With hybrid DFT (HSE06), we obtain for half-Heusler ScPdSb(110) (8.9 Å slab) an E_vac − E_CBM of 3.46 eV. Calculations on lithium metaborate(010) (P21/c, monoclinic) (10.9 Å slab) with DFT (PBEsol) yield a surface energy of 0.61 J/m2. Calculations on C49 titanium disilicide (Cmcm, orthorhombic) with DFT (LDA) yield an average DOS within approximately ±0.2 eV of the Fermi level of 0.258 states/eV per atom. With PBE0@PBE, we obtain for the (010) surface of InGa4AlN6 (Cm) (9.8 Å film) a calculated bandgap energy of 3.58 eV. Calculations on a 2D form of cadmium tin sulfide CdSnS3 (R3m, rhombohedral) (1 monolayer) with PBE+D3(BJ) yield a cleavage energy of 0.48 J/m2. Calculations on a 2D form of chromium cobalt oxide CrCo3O8 (R-3m, rhombohedral) (1 monolayer) with PBE+D3(BJ) yield a work function φ of 7.53 eV. Calculations on Cu on the Mg site in magnesia (P42/mnm, tetragonal) (1/16 substitution) with DFT (PBEsol) (remark: doubtful: it includes the strain energy of another functional's geometry) yield an energy of substitution of 4.55 eV. Calculations on beta-elemental tin(101) (11.3 Å slab) with PW91 yield an average DOS within approximately ±0.2 eV of the Fermi level of 0.471 states/eV per atom. With HSE06@PBE, we obtain for a neutral Si interstitial in Si2GeO6 (C2) (36-atom cell) (remark: doubtful) a calculated largest eigenvalue gap in the neighborhood of the Fermi level of 2.958 eV. Calculations on a neutral Os vacancy in Zr2OsCu intermetallic (P4/mmm, tetragonal) (pure-element reservoirs, 32-atom supercell) with DFT (PBE) yield a formation enthalpy of 1.45 eV. Calculations on a neutral Si vacancy (site 2 of 5) in SiSn (Cm, monoclinic) (in the tin-rich limit, using a cell of 30 atoms) with PET-OMAD-S (machine-learned potential) yield a formation enthalpy of 2.02 eV. With RPBE, we obtain for the (11-20) surface of TiNiSi4 (R-3m) (5.5 Å film) (remark: doubtful: it includes the strain energy of another functional's geometry) a surface energy of 1.40 J/m2. With rSCAN, we obtain for rhombohedral perovskite potassium niobium oxide a calculated largest eigenvalue gap in the neighborhood of the Fermi level of 2.684 eV and a calculated energy gap between occupied and unoccupied states of 2.684 eV. Calculations on InGa2AlO6 (R3) with HSE06@PBE yield a calculated largest eigenvalue gap in the neighborhood of the Fermi level of 4.332 eV and a calculated energy gap between occupied and unoccupied states of 4.332 eV. With DFT (LDA), we obtain for NaCrSSe(11-20) (R3m, rhombohedral) (3.7 Å slab) a calculated bandgap energy of 0.00 eV. Calculations on a neutral Al-on-Ga antisite in a sheet of InGa2Al3Te6 (36-atom cell) with DFT (PBE) (remark: doubtful) yield an E_vac − E_CBM of 3.38 eV. Calculations on LaCeO2Te (I4mm, tetragonal) with DFT (PBE) yield a mean atomic volume of 22.0 Å^3/atom. Calculations on B2 NiMn(110) (10.3 Å slab) with DFT (PBE) yield a magnetic moment per atom of 2.19 μB/atom. Calculations on alpha-lead difluoride(010) (Pnma, orthorhombic) (7.7 Å slab) with PBE+rVV10L yield an E_vac − E_CBM of 2.23 eV. With DFT (PBEsol), we obtain for the (11-20) face of indium gallium antimonide InGaSb2 (P3m1, trigonal) (6.7 Å slab) a surface energy of 0.43 J/m2. With SevenNet-0+D3(BJ) (machine-learned potential), we obtain for N on the O site (site 2 of 2) in CdZnSiO4 (I212121, orthorhombic) (1/16 substitution) an energy of substitution of 4.64 eV. With DFT (PBE), we obtain for the lithium silver tantalum telluride LiAgTa2Te6 (C2/m, monoclinic) (remark: doubtful) an average DOS within approximately ±0.2 eV of the Fermi level of 0.150 states/eV per atom. Calculations on a neutral Te-on-Sb antisite in GeBi2Sb2Te7 (P-3m1) (36-atom cell, from the pure elements) with rev-vdW-DF2 (remark: doubtful) yield a formation enthalpy of 0.96 eV. With DFT (PBE), we obtain for a (11-20) thin film of AuAg intermetallic (thickness ≈ 9 Å, indexed as {110} in the underlying cubic cell) an average DOS within approximately ±0.2 eV of the Fermi level of 0.319 states/eV per atom. Calculations on P on the Te site (site 6 of 6) in As2SbTe3 (P3m1, trigonal) (1/18 substitution) with DFT (PBE) yield a lattice parameter along the a axis of 4.127 Å, a unit-cell edge length c of 23.78 Å, an average bond length at the dopant site (6 nearest neighbors) of 2.922 Å and a relative variation of the volume per atom of -0.213 %. Calculations on the niobium vanadium nitride Nb2VN3 (P-6m2, hexagonal) with DFT (r2SCAN) yield an average DOS within approximately ±0.4 eV of the Fermi level of 0.171 states/eV per atom. Calculations on Na6SbPS8 (P-4, tetragonal) with r2SCAN+D3(BJ) (remark: doubtful: it includes the strain energy of another functional's geometry) yield an E_mix (ref. Na3PS4 and Na3SbS4, both P-421c) of 7.606 meV/atom. Calculations on a neutral Nb vacancy (site 1 of 2) in TaNbN2 (Cm) (24-atom cell) with DFT (r2SCAN) yield an average DOS within approximately ±0.4 eV of the Fermi level of 0.188 states/eV per atom. Calculations on Br on the Te site (next to 2 Na and 4 Sc) in sodium lithium scandium telluride NaLiSc2Te4 (P4/mmm, tetragonal) (25% Br doping) with SCAN (remark: doubtful) yield an average DOS within approximately ±0.4 eV of the Fermi level of 0.321 states/eV per atom. With DFT (PBE), we obtain for a neutral Ni vacancy (site 4 of 4) in platinum nickel silicide Pt3Ni5Si8 (Cm, monoclinic) (pure-element reservoirs, 32-atom supercell) a formation enthalpy of 1.48 eV. Experiment gives PtFe3 (Pm-3m) a volume of 14.49 Å³/atom (diffraction). With MACE-MPA-0 (machine-learned potential), we obtain for L12 PtFe3 (Pm-3m, cubic) a mean atomic volume of 13.1 Å^3/atom. With r2SCAN+SOC, we obtain for TiMo intermetallic (Cmmm, orthorhombic) a calculated bandgap energy of 0.00 eV.